Calculations on HfNb₅C₃N₃ (Cm, monoclinic) with DFT (PBEsol) yield a cell volume per atom of 11.0 Å3/atom.

Calculations on Ba₂ZrSnO₆ (Fm3̄m, cubic) with DFT (PBEsol) yield a cell volume per atom of 14.4 Å3/atom.

Calculations on Cs₂IrCl₃I₃ (R3m, rhombohedral) with DFT (PBEsol) yield a cell volume per atom of 35.1 Å3/atom.

Calculations on BiLaO₃ (R3c, rhombohedral) (pressurized to 2.5 GPa) with PET-OMat-S (machine-learned potential) yield a cell volume per atom of 16.9 Å3/atom.

With rigid-ion Morse (force field), we obtain for ordered Ba₀.₈Ca₀.₂O (I4/mmm, tetragonal) a cell volume per atom of 19.5 Å3/atom.

With MACE-MPA-0 (machine-learned potential), we obtain for La₂MoSbSe₂ (P4̄m2, tetragonal) a cell volume per atom of 26.7 Å3/atom.

Calculations on La2TaNbN4 (P-6m2) with DFT (PBE) yield a cell volume per atom of 13.5 Å3/atom.

With DFT-LDA, we obtain for Mn (Im3̄m, cubic) a cell volume per atom of 10.1 Å3/atom. As measured, Mn (I-43m) has a volume of 12.20 Å³/atom (diffraction).

Calculations on L12 Pd₃Sn (Pm3̄m, cubic) with SevenNet-0 (machine-learned potential) yield a cell volume per atom of 16.6 Å3/atom. In experiments on it, the volume is 15.71 Å³/atom (diffraction).

Calculations on Sn4TiS2Se8 (P-3m1) (at 6 GPa) with PBE+D3(BJ) yield a cell volume per atom of 21.3 Å3/atom.

With PET-OMAD-S (machine-learned potential), we obtain for rutile GeO₂ (P4₂/mnm, tetragonal) a cell volume per atom of 9.4 Å3/atom. When it is measured, the volume is 9.26 Å³/atom (diffraction).

Calculations on CuPt-ordered InP₀.₅As₀.₅ with DFT (PBEsol) yield a cell volume per atom of 26.8 Å3/atom.

Calculations on B2 RuAl (Pm-3m) (-1.2% biaxial strain in the (001) plane) with DFT (r2SCAN) yield a cell volume per atom of 13.1 Å3/atom. Experimentally, unstrained RuAl (Pm-3m) has a volume of 13.39 Å³/atom (diffraction).

With DFT-LDA, we obtain for 2H-SnS₂ (P3̄m1, trigonal) ((0001) plane strained biaxially by +0.5%) a cell volume per atom of 21.8 Å3/atom.

With rev-vdW-DF2, we obtain for PbGe₄SiN₈ (C2/m, monoclinic) a cell volume per atom of 11.0 Å3/atom.

With DFT (PBE), we obtain for Ta₂VCN₂ (Amm2, orthorhombic) a cell volume per atom of 11.2 Å3/atom.